Calculated properties

At the PBE level, ScCu2 in I4/mmm (-1.6% biaxial strain in the (001) plane) shows a lowest optical phonon frequency at Γ (imaginary shown as negative) of 160.9 cm^-1.
At the AM05 level, tetragonal ZrSiS in P4/nmm, tetragonal (remark: without LO-TO splitting) shows a highest phonon wavenumber at q = 0 (without LO–TO splitting) of 378 cm^-1. In experiments on it, the highest zone-centre phonon is 347 cm⁻¹ (tetragonal PbFCl-type, single crystal, 300 K, Raman spectroscopy).
At the PBEsol level, orthorhombic SiGe in Imm2, orthorhombic shows a length of lattice vector a of 3.922 angstrom, a b lattice parameter of 3.924 angstrom, a unit-cell parameter c of 27.62 angstrom, a volumetric mass density of 3.934 g/cm^3, an average nearest-neighbour interatomic distance of 2.391 angstrom and a minimum distance from Ge to its nearest neighbors of 2.395 angstrom.
According to r2SCAN, rhombohedral NbVLi₂O₆ in R3̄, rhombohedral has a ΔHf of -2.57 eV/atom.
At the rev-vdW-DF2 level, Ge2Bi2Te5 in R3m (+1% biaxial strain in the (0001) plane) shows a strain energy per atom of 1.313 meV/atom and a direction-averaged in-plane stress σip (positive for tension) of 0.685 GPa.
According to revTPSS, tetragonal HfSiO₄ in I4₁md, tetragonal has a harmonic average of the effective mass of holes over crystal directions of 1.695 m_0.
At the SevenNet-l3i5 (machine-learned potential) level, monoclinic W₃TaS₇Te in Cm, monoclinic (remark: doubtful: it includes the strain energy of another functional's geometry) shows a ΔHf of -0.75 eV/atom.
According to LDA, orthorhombic GaCuSe₂ in Pmn2₁, orthorhombic has a density of states N(E) averaged over approximately EF ± 0.4 eV of 0.082 states/eV per atom and a configurational energy (I4̄2d ordering taken as zero) of 60.06 meV/atom.